First-principles data

titanium zinc indium phosphide (Ti₄ZnInP₂) (P6̄m2, no. 187) / r²SCAN / lowest q = 0 optical phonon frequency ν_opt (minus sign if imaginary): 74.74 cm-1
Ag (Fm-3m) / v2-sregTM / mean density of states in a window of roughly ±0.2 eV centred on E_F: 0.269 states/eV per atom / mean magnitude of the group velocity on the Fermi surface: 14.02 10⁵ m/s / isotropically averaged Drude plasma energy: 9.069 eV / ⟨ρλ⟩ (orientational average): 8.542 10⁻¹⁶ Ω m²; vs measured: plasma energy = 9.01 eV (Drude fit by eye to infrared optical constants)
GaBNP (P3m1, no. 156), -3% biaxial strain in the (10-10) plane / PBEsol / mean atomic volume: 11 A^3/atom
barium aluminum bismuth oxide (Ba₂AlBiO₆) (Fm3̄m, no. 225) / PBEsol / mean atomic volume: 13 A^3/atom
barium silver indium germanide (BaAgIn₂Ge) (Imm2, no. 44) / HSE06 / ΔE_f: -0.4 eV per atom
silver bismuth fluoride (AgBiF₄) (I4₁/amd, no. 141), +1.6% biaxial strain in the (001) plane / PBEsol+D3 / mean atomic volume: 15 A^3/atom
gallium tin antimonide (GaSnSb) (P3̄m1, no. 164) / WC / mean density of states in a window of roughly ±0.2 eV centred on E_F: 0.055 states/eV per atom
chalcopyrite cadmium germanium phosphide, -1.5% uniaxial strain along [001], other dimensions held / r²SCAN / lowest q = 0 optical phonon frequency ν_opt (minus sign if imaginary): 63.43 cm-1